Simulation summary

Crystal & Symmetry & System & Method & Remark & Result & expt. \\
\hline
Cu$_5$Zn$_4$Al & P4/mmm, No. 123 & - & r²SCAN & - & root-mean-square Fermi speed ⟨v_F²⟩^(1/2) 12.34 10⁵ m/s; ω$_p$,a 8.44 eV; unscreened plasma frequency along b 8.44 eV; c-axis plasma frequency 8.04 eV & - \\
AgAuAs$_2$Te$_2$ & Cc, No. 9 & temperature: 600, bands: hse06, carriers: holes, doping: 19 & phonons at Γ and the response to a field (r2SCAN+rVV10) & - & low-frequency dielectric constant used as input to AMSET 25.0; effective PO phonon energy ħω_PO 12 meV & - \\
NaMgScTeSe$_2$ (10-17) & R-3m, No. 166 & - & r²SCAN & may be polar & surface energy σ 0.50 J m⁻² & - \\
(105) tetragonal NdNi2Si2 surface & I4/mmm, #139 & NSP calculation & PBEsol & - & surface energy σ 1.71 J m⁻² & - \\
cooperite (PtS) & - & temperature: 300 & r²SCAN & - & LTC in the direction of easiest heat flow at 300 K from the phonon Boltzmann equation at the r2SCAN level 75.88 W/m-K; isotopically pure average lattice thermal conductivity at 300 K (r2SCAN, BTE) 78.87 W/m-K; Γ$_{4ph}$/Γ$_{total}$ of heat-carrying phonons (r2SCAN, 300 K) 9 %; κ-weighted median phonon MFP (r2SCAN, BTE, 300 K) 187.6 nm; κ$_L$ along a at 300 K (BTE, r2SCAN) 75.88 W/m-K; b-axis κ$_l$ at T = 300 K obtained by solving the BTE with the r²SCAN functional 75.88 W/m-K & - \\
La$_3$Au$_3$Bi$_2$Sb$_2$ & I2$_1$3, No. 199 & temperature: 300 & r²SCAN & - & LTC in the direction of easiest heat flow at 300 K from the phonon Boltzmann equation at the r2SCAN level 1.42 W/m-K; isotopically pure average lattice thermal conductivity at 300 K (r2SCAN, BTE) 1.43 W/m-K; 4-phonon to total scattering rate ratio for heat-carrying modes (phonon BTE, r2SCAN, 300 K) 4.6 %; κ-weighted median phonon MFP (r2SCAN, BTE, 300 K) 51.7 nm; κ$_L$ along a at 300 K (BTE, r2SCAN) 1.42 W/m-K; b-axis κ$_l$ at T = 300 K obtained by solving the BTE with the r²SCAN functional 1.42 W/m-K & - \\
Dy2Ir3Al & R-3m & (11-23) surface & r²SCAN & - & surface energy σ 1.86 J m⁻² & - \\
Sr$_3$Pd$_2$Cu$_4$As$_6$ (001) & I-4m2, No. 119 & - & r²SCAN & - & surface energy σ 0.76 J m⁻² & - \\
As$_2$Se$_2$S & R-3m, No. 166 & - & HSE06+D3 & - & total magnetic moment per atom 0.00 μB per atom & - \\
Rb$_2$KBa$_2$W$_2$O$_8$(AsO$_4$) & P-1, No. 2 & - & r2SCAN0 & - & formation enthalpy -2.43 eV/atom & - \\
ScSiO2N & C2/m & - & r²SCAN & - & total magnetic moment per atom 0.00 μB per atom & - \\
TiNbTe$_4$ (100) & P2/c, No. 13 & - & r2SCAN+D4 & - & surface energy σ 0.15 J m⁻² & - \\
VSi(BO$_3$)$_2$ & R-3, No. 148 & - & r2SCAN+U & - & total magnetic moment per atom 0.00 μB per atom & - \\
AgMg$_2$AlTe$_4$ & I-4, No. 82 & - & HSE06 & - & calculated minimum direct energy gap 2.51 eV & - \\
Si2ON2 & Cmc21 & element: O, hole: whole & r²SCAN & - & offset of the first spectral maximum above the first inflection 0.5 eV & - \\
TiO$_2$ & C2/m, No. 12 & - & r²SCAN & - & formation enthalpy -3.27 eV/atom & TiO2 (P42/mnm): formation enthalpy = -943.9 kJ/mol (298 K, CODATA review of thermochemical data) \\